Simulation summary

With HSE06@PBE, we obtain for Al$_2$InP$_3$ (P3m1, No. 156) (at 8 GPa) a calculated band gap of 1.7 eV.

Calculations on t-ZrO$_2$ with r2SCAN+rVV10 yield a mean atomic volume of 11 Å^3/atom. Experiment gives ZrO2 (P42/nmc) a volume of 11.13 Å³/atom (diffraction).

With PBE, we obtain for RbAlH4 (I-4m2) a unit-cell edge length a of 7.062 Å, a unit cell dimension c of 4.340 Å, a ρ$_{calc}$ of 1.787 g cm⁻³ and an avg. NN distance r$_{NN}$ of 1.857 Å.

Calculations on PbAs$_2$CSe$_5$ (P3m1, No. 156) with rev-vdW-DF2 (remark: doubtful: the gap is so narrow that the bands may be crossed or inverted) yield a calculated band gap of 0.1 eV.

Calculations on PbAgPtMn (P-42m, No. 111) with SevenNet-0 (machine-learned potential) yield a highest phonon frequency at q = 0 for the cell used in the calculation of 157.6 cm⁻¹ and an E − E(F-43m ordering) of 27.10 meV atom⁻¹.

With PBEsol, we obtain for Os$_4$GeSi$_3$ (R3, No. 146) (+3% biaxial strain in the (11-20) plane, other dimensions held) (remark: doubtful) a harmonic mean of the directional hole effective masses of 0.696 m₀.

With LDA, we obtain for Sn$_3$Si$_3$C$_2$ (P3m1, No. 156) a ρ$_{calc}$ of 4.586 g cm⁻³, an avg. NN distance r$_{NN}$ of 2.265 Å, a unit-cell edge length a of 3.911 Å, a unit cell dimension c of 12.69 Å and a mean radius of the first coordination shell around the tin site of 2.384 Å.

With PBE, we obtain for Sn$_2$Si$_3$ (Cm, No. 8) (-2% biaxial strain in the (001) plane) (remark: doubtful) a D(E) averaged from about 0.2 eV below to about 0.2 eV above E$_F$ of 0.099 states/eV per atom.

With HSE06@PBE, we obtain for Al$_2$O$_3$ (R3m, No. 160) a calculated band gap of 5.8 eV. Experiment gives Al2O3 (phase not stated) a band gap of 8.8 eV.

With PBEsol, we obtain for AuInSe2 (P3m1) a lowest optical phonon frequency at Γ (imaginary shown as negative) of 19.47 cm⁻¹.

Calculations on beta-Cu$_2$P$_2$O$_7$ (at 6 GPa) with SevenNet-l3i5 (machine-learned potential) yield a mean atomic volume of 11 Å^3/atom. In the lab, Cu2P2O7 (C2/m) at ambient pressure shows a volume of 10.91 Å³/atom (diffraction).

With r2SCAN, we obtain for WVO$_5$ (I4mm, No. 107) a D(E) averaged from about 0.2 eV below to about 0.2 eV above E$_F$ of 0.315 states/eV per atom.

Calculations on Al$_3$Ga$_3$As$_5$Sb (P3m1, No. 156) with PET-OMat-S (machine-learned potential) yield a Hill shear modulus of 34.62 GPa, an E$_{VRH}$ of 86.78 GPa, a single-crystal elastic constant C11 of 105.8 GPa, a single-crystal elastic constant C12 of 37.80 GPa, a single-crystal elastic constant C13 of 28.93 GPa and a single-crystal elastic constant C33 of 124.9 GPa.

Calculations on epsilon-TaN (P-62m, No. 189) (+0.8% uniaxial strain along [0001]) with RPBE yield a D(E) averaged from about 0.2 eV below to about 0.2 eV above E$_F$ of 0.094 states/eV per atom.

With PBE, we obtain for SnCdSe2 (P3m1) a mean atomic volume of 34 Å^3/atom.

With PBE+D3(BJ), we obtain for SbGaSe$_2$Te (C2/m, No. 12) (+1% biaxial strain in the (100) plane) (remark: doubtful) a strain energy E$_s$ of 1.127 meV atom⁻¹.